Calculated properties

CrB-type TaB, +1.6% biaxial strain in the (001) plane
functional: DFT (r2SCAN)
unit-cell edge length a: 3.329 Å
unit-cell parameter b: 8.825 Å
c lattice constant: 3.126 Å
calculated density: 13.87 g/cc
mean nearest-neighbor separation: 2.140 Å
shortest Ta–neighbor distance in the first coordination shell: 2.408 Å
measured: TaB (Cmcm): a = 3.276, b = 8.669, c = 3.157 Å (diffraction, on the paper's own axes); unstrained TaB (CrB type, Cmcm): density = 14 g/cm³ (pycnometer)

tetragonal CuAl₃P₂Se₂ [P4̄m2, #115]
functional: DFT (r2SCAN)
unit-cell edge length a: 3.887 Å
c lattice constant: 11.13 Å
calculated density: 3.599 g/cc
mean nearest-neighbor separation: 2.382 Å

monoclinic In₃AlSb₄ [Pm, #6]
functional: DFT (r2SCAN)
unit-cell edge length a: 7.500 Å
unit-cell parameter b: 4.551 Å
c lattice constant: 7.887 Å
calculated density: 5.296 g/cc
mean nearest-neighbor separation: 2.756 Å
lattice parameter β (conventional cell): 90.02 degrees

orthorhombic V₂MoO₈ [Cmm2, #35], -0.75% uniaxial strain along [010]
functional: DFT (r2SCAN)
unit-cell edge length a: 3.650 Å
unit-cell parameter b: 19.00 Å
calculated density: 3.743 g/cc
mean nearest-neighbor separation: 1.718 Å
shortest Mo–neighbor distance in the first coordination shell: 1.690 Å
largest Mo–ligand distance in the first coordination shell: 1.895 Å
measured: V2MoO8 (Cmm2): a = 3.62, b = 19.4, c = 4.13 Å (diffraction, on the paper's own axes)

RbMgBiCl6 [P312]
functional: DFT (r2SCAN)
unit-cell edge length a: 6.826 Å
c lattice constant: 7.224 Å
calculated density: 3.027 g/cc
mean nearest-neighbor separation: 2.632 Å

rhombohedral Cd₅SSeTe₃ [R3m, #160], +0.8% uniaxial strain along [0001]
functional: hybrid DFT (HSE06)
unit-cell edge length a: 4.474 Å
c lattice constant: 55.49 Å
calculated density: 5.468 g/cc
mean nearest-neighbor separation: 2.702 Å
shortest Se–neighbor distance in the first coordination shell: 2.662 Å
largest Se–ligand distance in the first coordination shell: 2.711 Å

trigonal Hf₂SnS₆ [P3̄m1, #164], at 1 GPa
functional: HSE06+D3
unit-cell edge length a: 3.611 Å
c lattice constant: 17.57 Å
calculated density: 5.593 g/cc
mean nearest-neighbor separation: 2.534 Å
shortest S–neighbor distance in the first coordination shell: 2.529 Å
largest S–ligand distance in the first coordination shell: 2.544 Å

orthorhombic PdNiAuIn [Pmmm, #47], -3% biaxial strain in the (001) plane
functional: DFT (r2SCAN)
unit-cell edge length a: 3.672 Å
unit-cell parameter b: 3.889 Å
c lattice constant: 4.239 Å
calculated density: 13.08 g/cc
mean nearest-neighbor separation: 2.674 Å
shortest Au–neighbor distance in the first coordination shell: 2.674 Å

delafossite CuAlO₂ [R3̄m, #166]
functional: hybrid DFT (HSE06)
unit-cell edge length a: 2.852 Å
c lattice constant: 16.95 Å
calculated density: 5.111 g/cc
mean nearest-neighbor separation: 1.875 Å
average bond length from Cu to its 2 closest atoms: 1.865 Å
measured: a = 2.861, c = 16.974 Å (powder X-ray diffraction), density = 5.06 g/cm³ (delafossite)

tetragonal CrNi₄ [I4/m, #87]
functional: DFT (r2SCAN)
unit-cell edge length a: 5.521 Å
c lattice constant: 3.440 Å
calculated density: 9.082 g/cc
mean nearest-neighbor separation: 2.439 Å
average bond length from Cr to its 12 closest atoms: 2.452 Å

tetragonal HfNbO₄ [I4̄m2, #119]
functional: DFT (r2SCAN)
unit-cell edge length a: 3.979 Å
c lattice constant: 10.33 Å
calculated density: 6.814 g/cc
mean nearest-neighbor separation: 2.046 Å
shortest Hf–neighbor distance in the first coordination shell: 2.052 Å
largest Hf–ligand distance in the first coordination shell: 2.130 Å

tetragonal Ca₃Pt₂Au [P4/mmm, #123]
functional: DFT (PBEsol)
unit-cell edge length a: 3.464 Å
c lattice constant: 10.55 Å
calculated density: 9.277 g/cc
mean nearest-neighbor separation: 2.989 Å